First-principles data

TiGe3 (Pm-3n) / PET-OMat-S (machine-learned potential) / V/N: 17.1 A^3/atom
TiZrSrBaO$_{6}$ (Pmmm), -2.4% [010] uniaxial strain / CHGNet 0.3.0 (machine-learned potential) / E$_{strained}$ − E$_{unstrained}$: 5.118 meV atom⁻¹ / axial stress under uniaxial loading (tensile positive): -4.994 GPa
1T-TiSe$_{2}$ / PBE+D3(BJ) / lattice parameter along the a axis: 3.482 Å / lattice parameter c: 5.856 Å / mass per unit volume: 5.558 g/cm^3 / average nearest-neighbor distance: 2.541 Å / shortest Se–neighbor distance in the first coordination shell: 2.541 Å / distance from selenium to the furthest atom in its first coordination sphere: 2.541 Å [experiment: a = 3.54, c = 6.01 Å (1T), density = 5.26 g/cm³ (hexagonal)]
B1 KCl / PW91 / V/N: 32.0 A^3/atom [experiment: volume = 30.94 Å³/atom (diffraction)]
TiWO5 (I4mm) / GGA-PBE (remark: doubtful) / CBM effective mass: 0.39 m0
greenockite (CdS), -1.6% [11$\bar{2}$0] uniaxial strain / WC / calculated VBM–CBM gap: 1.22 eV [experiment: unstrained CdS (P63mc): band gap = 2.58 eV (at 1.3 K)]
MgCu2-type V$_{2}$Zr / LDA+SOC / density of states within about 0.2 eV of the Fermi energy: 2.006 states/eV per atom
NiMn$_{10}$La$_{2}$ (I4/mmm) / GGA-PBE / enthalpy of formation: 0.26 eV per atom